{"formula": "orthorhombic perovskite barium titanate", "xc": "HSE06", "atomic volume [Å^3/atom]": 13, "experiment": "volume 12.85 Å³/atom (diffraction)"}
{"formula": "MnNbSe5", "sg": "P21/m, monoclinic", "xc": "r2SCAN", "atomic volume [Å^3/atom]": 23}
{"formula": "Mg5NbRh6", "sg": "Cmmm, orthorhombic", "xc": "r2SCAN", "atomic volume [Å^3/atom]": 15}
{"formula": "FeSi2", "sg": "P6222", "case": "no spin", "xc": "r2SCAN+rVV10", "atomic volume [Å^3/atom]": 11, "experiment": "FeSi2 (P4/mmm): volume 12.47 Å³/atom (diffraction)"}
{"formula": "Sc3MgIn", "sg": "I4mm, tetragonal", "xc": "r2SCAN+rVV10", "atomic volume [Å^3/atom]": 23}
{"formula": "M'-gadolinium tantalate", "xc": "r2SCAN+rVV10", "atomic volume [Å^3/atom]": 12, "experiment": "volume 12.61 Å³/atom (diffraction)"}
{"formula": "Y5Sb4S", "sg": "C2/m, monoclinic", "xc": "r2SCAN", "atomic volume [Å^3/atom]": 28}
{"formula": "rhodium(III) iodide", "sg": "C2/m, monoclinic", "xc": "r2SCAN+rVV10", "atomic volume [Å^3/atom]": 33}
{"formula": "PbIn4Te7", "sg": "Pmn21, orthorhombic", "xc": "r2SCAN+rVV10", "atomic volume [Å^3/atom]": 38}
{"formula": "LiAg4In3", "sg": "P-1", "xc": "r2SCAN", "atomic volume [Å^3/atom]": 19}
{"formula": "C22F14", "sg": "C2/m", "xc": "r2SCAN+rVV10", "atomic volume [Å^3/atom]": 12, "experiment": "volume 12.50 Å³/atom (diffraction)"}
{"formula": "CuMgO2", "sg": "Cmme, orthorhombic", "xc": "r2SCAN", "atomic volume [Å^3/atom]": 9}